Simulation summary

DFT-r2SCAN predicts that BaZnCl4 in Pbcn has an a-axis lattice constant of 6.511 Å, a b-axis length of 15.39 Å and a c of 6.872 Å. Measurements on it find a = 6.49, b = 15.374, c = 6.824 Å (diffraction, on the paper's own axes). DFT-r2SCAN gives Cu substituting for Ag (5-fold site) in Ag6SiSO8 in I41/amd (1 in 12) an a-axis lattice constant of 6.906 Å, a c of 17.85 Å, an average distance from the dopant site to its 2 nearest neighbors of 1.880 Å and a ΔV/V (per-atom volumes) of -1.900 %. DFT-r2SCAN gives tellurium replacing sulfur (site 1 of 2) in monoclinic Ag2In2S3Se in C2 (substituted fraction x = 1/12) an a-axis lattice constant of 13.02 Å, a b-axis length of 5.937 Å, a c of 6.054 Å, an average distance from the dopant site to its 4 nearest neighbors of 2.775 Å and a ΔV/V (per-atom volumes) of 2.034 %. DFT-r2SCAN gives tetragonal YPd5Ga in P4/mmm an a-axis lattice constant of 4.077 Å and a c of 7.094 Å. DFT-r2SCAN gives TiCu3O4 in Cm an a-axis lattice constant of 11.72 Å, a b-axis length of 2.949 Å, a c of 7.263 Å, a density of 5.052 g cm⁻³, a mean nearest-neighbour distance of 1.822 Å and a β (conventional cell) of 127.6 deg. DFT-r2SCAN predicts that Sr4Cu2Al3 in C2/m has an a-axis lattice constant of 16.95 Å, a b-axis length of 4.042 Å, a c of 7.856 Å, a density of 3.639 g cm⁻³, a mean nearest-neighbour distance of 2.849 Å and a β (conventional cell) of 108.8 deg. DFT-r2SCAN gives In substituting for Al in Y3AlN in Pm-3m (1 in 8) an a-axis lattice constant of 4.774 Å, an average distance from the dopant site to its 12 nearest neighbors of 3.402 Å and a ΔV/V (per-atom volumes) of 0.317 %. DFT-PBEsol predicts that orthorhombic MnCo10Ni in Pmm2 (remark: doubtful) has an a-axis lattice constant of 2.451 Å, a b-axis length of 11.84 Å, a c of 4.256 Å, a density of 9.450 g cm⁻³, a mean nearest-neighbour distance of 2.422 Å and a Mn–neighbour distance averaged over the 12 closest atoms of 2.435 Å. DFT-r2SCAN gives rhombohedral Al2B4N5As in R3 an a-axis lattice constant of 4.988 Å and a c of 15.16 Å. DFT-r2SCAN predicts that zinc replacing aluminum (site 4 of 5) in rhombohedral TiCuAl5 in R3m (substituted fraction x = 1/20) has an a-axis lattice constant of 2.809 Å, a c of 47.34 Å, an average distance from the dopant site to its 12 nearest neighbors of 2.820 Å and a ΔV/V (per-atom volumes) of -0.203 %. DFT-r2SCAN gives rhombohedral Mn2Cr3AlS8 in R-3m an a-axis lattice constant of 7.148 Å and a c of 17.46 Å. DFT-r2SCAN predicts that tin replacing lead in orthorhombic SrCaPb in Pnma (substituted fraction x = 1/8) has an a-axis lattice constant of 8.507 Å, a b-axis length of 5.204 Å, a c of 9.658 Å, an average distance from the dopant site to its 9 nearest neighbors of 3.462 Å and a ΔV/V (per-atom volumes) of -0.270 %.